Calculated properties

ZnCdMgO$_{3}$ (space group Cm), +2% axial strain in the [001] direction by MACE-MPA-0+D3(BJ) (machine-learned potential) → volume 13.4 Å³/atom
ZnTe (space group R3m) by PET-OMat-S (machine-learned potential) → K$_{0}$ 41 GPa [experiment: ZnTe (zincblende, F-43m): bulk modulus = 51 GPa]
MnS2 (space group Pnma) by DFT (PBEsol) → volume 15.6 Å³/atom [experiment: MnS2 (Pa-3): volume = 18.76 Å³/atom (diffraction)]
PbAl$_{2}$ZnO$_{6}$ (space group P$\bar{6}$m2) by SevenNet-l3i5 (machine-learned potential) (remark: without LO-TO splitting) → ω$_{max}$(Γ) 701 cm⁻¹